DFT results

According to PBE+D3(BJ), Sc$_2$Bi$_2$As$_3$I$_3$ in C2/m, #12 has a calculated band gap of 0.00 eV.
At the LDA level, orthorhombic Ag$_2$SO$_4$ shows a calculated band gap of 1.01 eV. Experiment gives Ag2SO4 (Fddd) an optical gap of 3.86 eV (at room temperature, by diffuse reflectance, on a polycrystalline sample).
At the HSE06@PBE level, GeSi3O8 in C2 (-2% biaxial strain in the (100) plane) shows a calculated band gap of 6.94 eV.
According to r²SCAN, Nb$_2$Cr$_2$CN in P4mm, #99 has a calculated band gap of 0.00 eV.
At the HSE06+D3(BJ)-ATM level, MgScGaSnN4 in Pm (+1.2% biaxial strain in the (100) plane) shows a calculated band gap of 2.38 eV.
At the GGA-PBE level, Sr$_2$HfZrO$_6$ in Amm2, #38 shows a calculated band gap of 3.56 eV.
According to HSE06@PBE, CdZnSnO4 in Pmc21 has a calculated band gap of 2.36 eV.
According to PBE0, hexagonal Ge2Sb2Te5 in P-3m1 (at 3 GPa) (remark: doubtful: the run may have ended in a false, metastable or unconverged electronic or spin state) has a calculated band gap of 0.52 eV. As measured, Ge2Sb2Te5 (hexagonal, P-3m1) at ambient pressure has an optical gap of 0.5 eV.
According to PBE0@PBE, LiO$_4$I in I4$_1$/a, #88 has a calculated band gap of 4.40 eV.
At the HSE level, SiO$_2$ in Fd$\bar{3}$m, #227 (under biaxial strain of +2% in the (110) plane, other dimensions fixed) shows a calculated band gap of 6.89 eV. In the lab, unstrained SiO2 (α-quartz, P3121) shows a band gap of 8.9 eV.
At the HSE06@PBE level, tetragonal ZrO$_2$ shows a calculated band gap of 6.06 eV. Measurements on it find a band gap of 5.8 eV (tetragonal).
At the r2SCAN+rVV10 level, TaMo3S8 in Imm2 (+1% uniaxial strain along [010]) shows a calculated band gap of 0.00 eV.